Computed values

When tetragonal Mg3 S2 Sn1 Te2 in P4/mmm is calculated with PET-OMat-S (machine-learned potential), the modulus of rigidity (Hill average) is 27.05 GPa, the isotropic Young's modulus in the Voigt–Reuss–Hill (VRH) scheme is 68.17 GPa, the C11 is 95.35 GPa, the C12 is 35.20 GPa, the C13 is 25.20 GPa and the C33 is 71.31 GPa. When Sn3GeS2Se6 in P-3m1 is calculated with PET-OMat-S+D3(BJ) (machine-learned potential), the cell volume per atom is 24.0 Å^3/atom. We ran rev-vdW-DF2 on GeBi2Te4 in R-3m (+2% biaxial strain in the (0001) plane) and found that its cell volume per atom is 33.1 Å^3/atom. Experimentally, unstrained GeBi2Te4 (R-3m) has a volume of 29.61 Å³/atom (diffraction). When Y2O3 in R-3c is calculated with PBEsol, the calculated band-gap energy is 4.39 eV. In experiments on Y2O3 (cubic, Ia-3), the band gap is 5.6 eV.